{"formula": "Ga(IO3)3", "sg": "P63, no. 173", "xc": "HSE06", "calculated band gap [eV]": 4.91, "experiment": "optical gap = 3.94 eV (at an unstated temperature, by optical measurement)"}